Simulation summary

According to DFT-r2SCAN, Na2GaAlSi2O8 (space group P-4) has a ΔEf of -2.72 eV/atom.

According to r2SCAN+rVV10, CuRbSe (space group P4/nmm) has a volume per atom of 24.1 Å3/atom.

In experiments on PtSe2 (1T, P-3m1), the band gap is 0.62 eV (film, bilayer, scanning tunneling spectroscopy). According to DFT-HSE06, platinum(IV) selenide (space group R-3m) has a computed VBM–CBM gap of 0.85 eV.

According to DFT-HSE06, CuCaP (space group P63/mmc) has an electronic dielectric constant of 9.94, a lowest zone-centre optical mode frequency of 102 cm-1 and a highest phonon frequency at Γ with the non-analytical term correction of 330 cm-1.

At the optB86b-vdW level, BiSnBr (space group P3m1) shows a ΔEf of -0.22 eV/atom.

When AgInS2 (chalcopyrite, I-42d) is measured, the refractive index is 2.5. According to r2SCAN, of the electrons alone, at long wavelengths, silver indium disulfide (space group R-3m) has a birefringence of 0.026 and a refr. index of 3.124.

According to DFT-r2SCAN, BiBaBr (space group P4/nmm) has a magnetic moment per atom of 0.00 μB per atom.

Experiment gives InCu2Lu (Fm-3m) a volume of 17.24 Å³/atom (diffraction). At the DFT-PBEsol level, Heusler InCu2Lu (space group Fm-3m) (compare: mixture) shows a V0 (PBEsol) of 16.75 Å3/atom and a PBEsol formation energy of -0.324 eV/atom.

At the DFT-r2SCAN level, RhCuBe2 (space group Fm-3m) shows a shear modulus of elasticity of 74.8 GPa and a Young's modulus of 199 GPa.

According to DFT-r2SCAN, Tl3Ca2Sr (space group P4/mmm) has a solar absorptivity of a planar surface of 27 %, a LSPR quality factor −ε′/ε″ (λ = 250 nm) of 0.24, a 250 nm reflectivity of 39 % and a visible light transmittance of a film 10 nm thick of 51 %.

At the DFT-r2SCAN level, hafnium indium carbide MAX phase shows a √⟨v_F²⟩ of 7.15 10⁵ m/s.

According to DFT-r2SCAN, BiLi7O6 (space group R3) has a largest principal effective mass of holes of 8.01 m0, an energy separation between the highest and second-highest valence bands at the VBM k-point of 0.18 eV, a minimum interband spacing to the next-higher band over near-edge electron states of 4.46 eV, a minimum splitting between the top two valence bands near the VBM of 0.00 eV, an energy separation between the CBM and the opposite-spin conduction band edge of 0.00 eV and a magnitude of the exchange splitting of the valence band edge of 0.00 eV.

At the r2SCAN+rVV10 level, YGeI (space group P-3m1) shows an energy width of the hyperbolic regime of 0.38 eV, a metric chroma (C*) of 13, a lightness L* of 69, a CIE a* of 1, a b* of 13 and a smallest principal plasma frequency ħω_p of 0.50 eV.

According to DFT-r2SCAN, CoNb2B4 (space group C2/m) has a magnetic moment per atom of 0.00 μB per atom.

At the PBEsol, Reuss's bound at 300 K level, Y3ZrC2H4 (space group P-3m1) shows a Reuss-averaged bulk modulus at 300 K (PBEsol) of 107 GPa.

According to r2SCAN+D4, AuBiTe (space group P3m1) has a crystal density of 10.98 g/cc, an energy relative to the most stable decomposition products of 42 meV/atom and a density of states at the Fermi energy of 0.35 per eV per atom.